DFT results

compound  space group  case  measured  method  remark  result
Al$_{2}$TaSc  Pmn2$_{1}$, #31  +2% equibiaxial strain in (001)  -  PBEsol  -  D(E) averaged from about 0.2 eV below to about 0.2 eV above E$_{F}$ 0.630 states/eV per atom; total energy per atom referenced to zero strain 6.249 meV atom⁻¹; mean in-plane stress σ$_{∥}$ (positive = tensile) 2.651 GPa
Mg$_{3}$SeTe$_{2}$  P$\bar{6}$m2, #187  -  -  PBE  -  electron band mass 0.36 m₀
Nb$_{3}$TaN$_{4}$  C2, #5  -  -  LDA  doubtful: the k-points may have missed a band edge, or a crossing of bands  reciprocal of the direction-averaged inverse hole effective mass 0.821 m₀
Mn$_{3}$Hg$_{2}$O$_{8}$  C2/m, #12  -  -  WC  -  electron band mass 1.49 m₀
NiCo$_{2}$Mn$_{3}$Si$_{6}$  Cmmm, #65  -  -  MACE-MPA-0 (machine-learned potential)  -  heat of formation -0.31 eV per atom
B2 NiGa  -  -  -  RPBE  without LO-TO splitting  highest Γ-point phonon frequency 191 cm⁻¹
MoS$_{2}$  -  nanosheet, in-plane ε$_{xx}$ = ε$_{yy}$ = -2.4%  -  PBE  -  electron band mass 0.74 m₀
SnGa$_{2}$CdO$_{6}$  P$\bar{6}$m2, #187  -  -  SevenNet-l3i5 (machine-learned potential)  -  volume per atom 13.2 Å3/atom
AlNb  Cmmm, #65  -  -  revTPSS  doubtful  Fermi velocity averaged over the Fermi surface 5.465 10⁵ m/s
Sn$_{3}$HfS$_{3}$Se$_{5}$  Pm, #6  under biaxial strain of -2.25% in the (001) plane, other dimensions fixed  -  SevenNet-0+D3(BJ) (machine-learned potential)  -  total energy per atom referenced to zero strain 9.848 meV atom⁻¹; mean in-plane stress σ$_{∥}$ (positive = tensile) -3.068 GPa
Al$_{2}$GaIn$_{2}$Sb$_{5}$  Cm, #8  -1.5% equibiaxial strain in (001)  -  PET-MAD-S 1.6 (machine-learned potential)  -  total energy per atom referenced to zero strain 3.288 meV atom⁻¹; mean in-plane stress σ$_{∥}$ (positive = tensile) -1.159 GPa
Mo$_{2}$W$_{5}$  I4/mmm, #139  -  -  r2SCAN  -  D(E) averaged from about 0.2 eV below to about 0.2 eV above E$_{F}$ 0.462 states/eV per atom
Mn$_{2}$Sr$_{2}$O$_{5}$  P4/mmm, #123  Cmmm starting structure  -  LDA  not the ground state  net magnetization 0.77 μB/atom
Ga$_{3}$InSe$_{3}$S  P3m1, #156  under 4 GPa  -  PBE+D3(BJ)  -  lattice parameter along the a axis 3.702 angstrom; c 15.15 angstrom; crystal density 5.476 g/cm^3; mean nearest-neighbour (NN) spacing 2.451 angstrom; d$_{min}$(Ga–first shell) 2.361 angstrom; longest Ga–neighbour distance in the first coordination sphere 2.567 angstrom
CuSbS$_{2}$  P3m1, #156  -  CuSbS2 (chalcostibite, Pnma): highest zone-centre phonon 335 cm⁻¹ (film, Raman)  PET-OMat-S (machine-learned potential)  without LO-TO splitting  highest Γ-point phonon frequency 307 cm⁻¹
TiSnPb$_{2}$O$_{6}$  P4/mmm, #123  under 4 GPa  -  PBEsol  -  theoretical direct gap E$_{g}$,dir 1.787 eV